DFT results

We ran r²SCAN+rVV10 on a neutral copper interstitial (Cu_i) in RaCuB2O5 (C2) (27-site supercell) (remark: doubtful) and found that its total magnetization of the cell is 2 μ_B. We ran PBEsol on Sc5CoNi4 (P4/mmm) and found that its elastic stiffness c13 is 84.19 GPa, its elastic stiffness c33 is 192.0 GPa, its elastic stiffness c44 is 54.72 GPa, its maximum spin magnetic moment on a single atom is 0.459 μ_B, its isotropic Poisson ratio (VRH) is 0.301 and its longitudinal acoustic velocity (polycrystalline average) is 5.838 km s⁻¹. When Y6CoCu5 (Immm) is calculated with PBEsol, the density of states within about 0.4 eV of the Fermi energy is 0.713 states/eV per atom, the arithmetic mean of the Voigt and Reuss shear moduli is 37.25 GPa, the aggregate Young's modulus Y (VRH) is 96.95 GPa, the isotropic Poisson ratio (VRH) is 0.301, the longitudinal acoustic velocity (polycrystalline average) is 4.522 km s⁻¹ and the isotropic aggregate VS is 2.412 km s⁻¹. When V substituting for Ti in D019 Ti3In (P63/mmc) (1 in 18) is calculated with r2SCAN, the energy of substitution is 0.47 eV. When a neutral lithium interstitial defect (Li_i) in GaAl6BN8 (F-43m) (32-site supercell) is calculated with LDA (remark: doubtful), the total magnetization of the cell is 0.207 μ_B and the maximum spin magnetic moment on a single atom is 0.026 μ_B. We ran PBEsol on a neutral palladium vacancy (V_Pd) in BaPd4BiP2 (P4/mmm) (32-site supercell) and found that its density of states within about 0.4 eV of the Fermi energy is 0.564 states/eV per atom. We ran HSE06 on zinc at the magnesium position (Zn_Mg) (site 1 of 2) in clinopyroxene MgGeO3 (1 of 8 replaced) and found that its calculated max. energy gap near EF is 4.507 eV and its calculated E_LUMO − E_HOMO is 4.507 eV. When undoped MgGeO3 (Pbca) is measured, the optical gap is 5.68 eV (polycrystal, 295 K, diffuse reflectance). We ran optB88-vdW on a neutral Ta vacancy (next to 6 Se) in TaWSSe3 (P3m1) (36-atom cell) and found that its density of states within about 0.4 eV of the Fermi energy is 0.333 states/eV per atom. We ran LDA on S substituting for Br (next to 2 Ca and 1 Mn) in a sheet of Ca2MnBr6 (1 in 18) and found that its conduction band minimum below the vacuum level is 6.13 eV. When the (100) surface plane of Na2CdGeO4 (I-4) (film thickness 7.7 Å) is calculated with r2SCAN, the calculated Eg^dir is 2.194 eV. When gallium at the germanium position (Ga_Ge) (site 4 of 6) in Ge3C4 (Cm) (1 of 18 replaced) is calculated with HSE06, the density of states within about 0.4 eV of the Fermi energy is 0.128 states/eV per atom. When HfTaNb (I4mm) is calculated with rVV10 (remark: doubtful: it includes the strain energy of another functional's geometry), the formation energy per atom is 0.07 eV per atom.